Simulation summary

Within r2SCAN+rVV10, Zn-site Al in SrAu$_{2}$ZnSn (I-4m2) (1 in 5) is found to have a near-Fermi-level density of states (DOS, window half-width ≈ 0.4 eV) of 0.423 states/eV per atom.

Mn$_{4}$SnO$_{8}$ (C2/m) was studied in DFT (PBEsol) (remark: not the ground state), where its maximum atom-resolved spin moment equals 3.397 μ_B.

Within DFT (PBEsol), MoNi3 (Pmmn) is found to have an E$_{f}$ of -0.12 eV/atom.

Within HSE12s, a (110)-oriented Co$_{5}$CuGa$_{4}$ surface (P4/mmm) (4.0 Å film) is found to have a near-Fermi-level density of states (DOS, window half-width ≈ 0.2 eV) of 0.214 states/eV per atom, a spin polarization near the Fermi level of 8.83 % and a maximum atom-resolved spin moment of 2.062 μ_B.

Sn substituting for In (next to 2 In and 8 Sb) in In6AsSb5 (P4mm) (1 in 12) was studied in r2SCAN meta-GGA (remark: doubtful), where its energy of substitution equals 0.50 eV.

Within HSE06 hybrid DFT, the (100) surface of BaMg2AuSi (I4mm) (6.8 Å film) is found to have a work function φ of 3.48 eV.

Within SevenNet-0 (machine-learned potential), a (11-20)-oriented Sc$_{4}$RhAu$_{2}$Ag surface (R-3m) (7.1 Å film) is found to have an E$_{surf}$ of 0.84 J m-2.

Ir$_{2}$In$_{3}$ (P-3m1) was studied in MACE-MPA-0 (machine-learned potential), where its Hill-averaged shear modulus G$_{H}$ equals 47.22 GPa, its isotropic Young's modulus in the Voigt–Reuss–Hill (VRH) scheme equals 125.1 GPa, its elastic stiffness coefficient c$_{11}$ equals 172.6 GPa, its elastic stiffness coefficient c$_{12}$ equals 89.10 GPa, its elastic stiffness coefficient c$_{13}$ equals 83.45 GPa and its elastic stiffness coefficient c$_{33}$ equals 217.3 GPa.

In experiments on SrTiO3 (Pm-3m), the band gap is 3.2 eV (powder, photoelectrochemical photocurrent spectrum). Within DD-r2SCANH, cubic SrTiO3 (Pm-3m) is found to have a computed largest E$_{g}$ near the Fermi energy of 3.739 eV and a computed energy of the lowest unoccupied state relative to the highest occupied state of 3.739 eV.

Within LAK, LaBS$_{3}$ (P2$_{1}$/m) is found to have an effective mass of electrons of 0.99 m_e.

Within DFT (PBEsol), Nb-site Bi in K$_{2}$NbSnO$_{6}$ (Fm-3m) (1 in 4) is found to have an energy of substitution of 7.79 eV.

Ba-site K in cubic BaFeO$_{3}$ (Pm-3m) (1 in 8) was studied in BEEF-vdW (remark: doubtful), where its spin polarization near the Fermi level equals -26.59 %.